Pb2Ti4O9F2 (space group C2/m) | HSE | computed smallest direct gap 4.063 eV
InGaAsP (space group Cm), ε_biax = -2% in the (010) plane | HSE06@PBE | computed smallest direct gap 0.886 eV
SnSi₂O₆ (space group C2), in the unit cell of GeSi₂O₆ | HSE03 | computed smallest direct gap 5.164 eV
CdSnSi₂O₇ (space group C2) | PBE0 | computed smallest direct gap 5.344 eV
GeSi5N8 (space group Pm), -2% biaxial strain in the (010) plane | MS2 | computed smallest direct gap 4.657 eV
Hg₂Zn₆S₇Se (space group P3m1) | HSE06@PBE | computed smallest direct gap 1.687 eV
In₂GaN₃ (space group P3m1) | DFT-LDA (remark: doubtful: the gap is so narrow that the bands may be crossed or inverted) | computed smallest direct gap 0.138 eV
LaNbO4 (space group I41/a), +4.5% shear strain between [110] and [001] | SCAN | computed smallest direct gap 4.613 eV [lab value: unstrained LaNbO4 (monoclinic fergusonite, C2/c): band gap = 4.35 eV (powder, UV-vis diffuse reflectance)]
TiZr₃O₈ (space group I4/mmm), external pressure of 2 GPa | r²SCAN | computed smallest direct gap 2.159 eV
CdZnCl4 (space group I-4), -1.5% biaxial strain in the (100) plane | GGA-PBEsol | computed smallest direct gap 3.458 eV
BP (boron phosphide), ultrathin sheet | DFT-LDA | computed smallest direct gap 0.823 eV
ZrHfO₄ (space group P4/mmm) | HSE | computed smallest direct gap 5.019 eV